r²SCAN-L run on Fe3B2 (P4/mbm), at 6 GPa finished: density of states within about 0.2 eV of the Fermi level = 0.693 states/eV per atom, spin polarisation near the Fermi level = -20.83 %, largest spin moment on one atom = 2.148 μB
MACE-MPA-0 (machine-learned potential) run on Co2PdPt4 (I4mm) (remark: without LO-TO splitting) finished: top optical phonon = 221 cm-1
DFT-PBEsol run on KRuBi2O6 (R3) (remark: doubtful) finished: extinction coefficient at 589 nm = 0.904
DFT-PBEsol run on FeIr3 (Pm-3m), -0.8% strain applied along the [001] axis finished: theoretical band gap = 0.00 eV
DFT-r2SCAN run on In2AlF6 (C2/m) finished: energy of formation = -2.97 eV/atom
EAM (force field) run on CoAg4Cu3 (P3m1) finished: lowest optical phonon at the zone centre (negative if imaginary) = 31.56 cm⁻¹
MVS run on C5H9NO3S (P1) finished: mean electron mass = 3.15 m_e
DFT-PBEsol run on Ba2Zn2Sn (C2/c) (remark: without LO-TO splitting) finished: top optical phonon = 135 cm-1
HISS run on Pu (Fddd), +2.4% biaxial strain in the (010) plane (remark: doubtful: it relaxed to a cell whose proportions differ from the given one's by over 8%) finished: theoretical band gap = 0.00 eV; vs observed: unstrained Pu (γ, orthorhombic, Fddd): band gap 0 eV (metallic, no gap)
mBEEF run on Ba3La6CoCu2 (P-31m) finished: density of states within about 0.4 eV of the Fermi level = 1.571 states/eV per atom
PET-MAD-S 1.6 (machine-learned potential) run on HfTi3SiC2 (Cmcm) finished: volume = 13.3 Å³/atom
DFT-PBEsol run on BaSrCuAsO (Cm) finished: mean electron mass = 0.88 m_e
DFT-r2SCAN run on Pb3Si3C8 (R3m), cell parameters taken from Ge3Si3C8 (remark: doubtful: the average over energy may be far from the value at the Fermi level itself, and can even change the other way) finished: density of states within about 0.4 eV of the Fermi level = 0.074 states/eV per atom
SevenNet-0 (machine-learned potential) run on Ru6Al4SiGe (C2/m), -1% strain applied along the [100] axis finished: energy relative to the unstrained cell = 0.614 meV/atom, uniaxial stress, positive in tension = -1.426 GPa
DFT-r2SCAN run on Ta3W2 (C2/m) finished: theoretical band gap = 0.00 eV
OFR2 run on Ca5PdCu4 (P4/mmm) (remark: doubtful: it includes the strain energy of another functional's geometry) finished: energy of formation = -0.11 eV/atom
PBEsol+DMFT run on Ru3Cu2Co2 (C2/m) finished: largest lasting moment of a d shell in the paramagnet = 0.601 μB, largest instantaneous moment of a d shell = 1.589 μB, mass enhancement of the quasiparticles = 1.599
DFT-PBEsol run on Mg4Ta2O9 (P321) finished: energy of formation = -2.80 eV/atom
DFT-PBEsol run on MnPd2Pt9 (P4/mmm) finished: bulk modulus = 260 GPa
MACE-MPA-0 (machine-learned potential) run on Ga4SnSb2Te (Fmm2), +0.8% biaxial strain in the (001) plane finished: volume = 30.4 Å³/atom
DFT-PBEsol run on K2HgGeSe4 (I-42m) (remark: doubtful) finished: hole mass (harmonic mean over directions) = 1.000 m_e
N12 run on CmPt2 (Fd-3m) finished: net moment = 2.30 μB/atom
DFT-HSE06 run on La2TbAg (P4/mmm) finished: net moment = 1.99 μB/atom
PET-MAD-S 1.6 (machine-learned potential) run on zinc polonide (P63mc), (0001) plane strained biaxially by +1% finished: volume = 32.1 Å³/atom; vs observed: unstrained ZnPo (F-43m): volume 31.39 Å³/atom (diffraction)
DFT-PBEsol run on Na4ZnSb2 (R-3m) finished: hole mass (harmonic mean over directions) = 0.545 m_e
DFT-PBEsol run on indium monosulfide (Pnnm), under +3.38% shear between [010] and [100] finished: onset of strong absorption (10 per μm) = 1.762 eV, reflectance at 589 nm = 36.08 %, refractive index at 589 nm = 3.928, extinction coefficient at 589 nm = 0.543, refractive index at 193 nm = 1.732, extinction coefficient at 193 nm = 2.192
vdW-DF2 run on Al4InP2Sb3 (Imm2), +1.5% strain applied along the [001] axis (remark: doubtful: the gap is so narrow that the bands may be inverted) finished: mean electron mass = 0.05 m_e
HSE06+D3(BJ) run on In3Ga5Se5S3 (P3m1), (0001) plane strained biaxially by +1.5% finished: theoretical smallest direct gap = 1.344 eV
evGW@r²SCAN run on AlSH (P1) finished: theoretical smallest direct gap = 4.834 eV
r²SCAN+D4 run on Si2S3Se (P1), ordered P1 structure (remark: doubtful: it includes the strain energy of another functional's geometry) finished: energy relative to the Cm order = -0.036 meV/atom
DFT-PBEsol run on LiNbO3-type lithium tantalate finished: static permittivity = 40.5; vs observed: static permittivity 43 (trigonal, single crystal)
optB86b-vdW+SOC run on Pt4NiAg (P4/mmm), spins alternating (110) planes finished: net moment = 0.00 μB/atom